[r2SCAN+U+rVV10] orthorhombic CuGeSiO5 (space group Pnma): volume = 11.9 Å³ per atom
[r2SCAN] orthorhombic Ba2Ga2O5 (space group Imma): net magnetic moment = 0.00 μB per atom
[r2SCAN] hexagonal TlScS2 (space group P63/mmc): volume = 23.2 Å³ per atom
[r2SCAN+rVV10] InAlP2 (space group I-42d): formation energy = -0.54 eV per atom
[PBEsol] tetragonal Ba2Zn (space group I4/mmm): net magnetic moment = 0.00 μB per atom
[r2SCAN] tetragonal HfCo4Si2 (space group P42/mnm): density = 8.97 g/cm³, energy above competing phases = 79 meV/atom, cohesive energy = 5.40 eV/atom, states at Fermi level = 0.71 per eV per atom
[r2SCAN] orthorhombic MgSiP2 (magnesium silicon diphosphide) (space group Pmc21): volume = 20.9 Å³ per atom [observed: MgSiP2 (I-42d): volume 20.65 Å³/atom (diffraction)]
[r2SCAN] monoclinic Zn2As2O7 (zinc pyroarsenate) (space group C2/c): shear modulus = 37 GPa, Young's modulus = 96 GPa